At the r²SCAN level, FeVB2 (space group Pmc21, no. 26) shows a magnetic moment of 0.6 μB per atom.
According to r2SCAN+rVV10, MoW2Te6 (space group Cmcm, no. 63) has a formation energy of -0.2 eV per atom.
According to r2SCAN+rVV10, Ti3Br8 (space group C2) has a formation energy of -1.4 eV per atom.
At the PBEsol against the same mixture level, ReO3Br (space group Cm, no. 8) (compare: mixture) shows an energy in PBEsol above the mixture of its competing phases of 162 meV per atom.
At the r²SCAN level, Rh2VSn (space group I4/mmm) shows a formation energy of -0.5 eV per atom.
According to r²SCAN, LaPt2SnSi (space group P4/nmm) has a formation energy of -1.1 eV per atom.
According to r2SCAN+U, Fe4Li2O7 (space group P21, no. 4) has a formation energy of -1.8 eV per atom.
At the r²SCAN level, L12 ScPt3 (space group Pm-3m) shows a volume of 16 Å³ per atom. Measurements on ScPt3 (Pm-3m) find a volume of 15.45 Å³/atom (diffraction).
According to r²SCAN, Co2LaAs2 (space group I4/mmm, no. 139) (spin-unpolarized) has a formation energy of -0.7 eV per atom.
At the r²SCAN level, Ni2ScLuP2 (space group P-3m1, no. 164) shows a volume of 15 Å³ per atom.
According to r²SCAN, YLi3Sb2 (space group P-3m1, no. 164) (spin-unpolarized) has a volume of 21 Å³ per atom.
At the GGA-PBE level, EuOs4B4 (space group P42/nmc) shows a volume of 12 Å³ per atom.
According to r²SCAN, Pd4Sc3Ge4 (space group Immm, no. 71) has a density of 7.51 g/cm³, a cohesive energy of 4.86 eV/atom and a states at Fermi level of 0.551 per eV per atom.
According to r2SCAN+U, iron tetrafluoride (space group Fdd2, no. 43) has a density of 3.64 g/cm³.
At the PBEsol+DMFT at 600 K with a fixed double counting, paramagnetic level, Li2MnAgP2 (space group I-42d) (double counting: fixed, kelvin: 600) shows a paramagnet's gap by DMFT of 0.0 eV, a paramagnet's largest lasting local moment along one axis by DMFT of 3.6 μB and a largest instantaneous local moment along one axis by DMFT of 3.74 μB.
According to r2SCAN+U, pyrochlore Mn2Lu2O7 (remark: the magnetic order is undecided) has a magnetic moment of 0.5 μB per atom. In the lab, Mn2Lu2O7 (Fd-3m) shows a saturation moment per atom of 0.4727 μB (powder, 5 K, magnetization versus field).